How well do first-principles methods describe Ta2PdS6 (C2/m)?

Volume: experiment: 19.25 Å³/atom (diffraction) | calculated: PBEsol 18.02 Å³/atom; HSE06+D3(BJ) 18.15 Å³/atom; rVV10 20.04 Å³/atom; optB86b-vdW 19.36 Å³/atom; r2SCAN+rVV10 19.5 Å³/atom; LDA 17.97 Å³/atom; HSE06+D3 18.16 Å³/atom; vdW-DF3-opt2 19.18 Å³/atom; r²SCAN 18.85 Å³/atom; r2SCAN+D3(BJ) 19.37 Å³/atom; rev-vdW-DF2 19.3 Å³/atom; PBE+D3(BJ) 18.66 Å³/atom; vdW-DF-cx 18.79 Å³/atom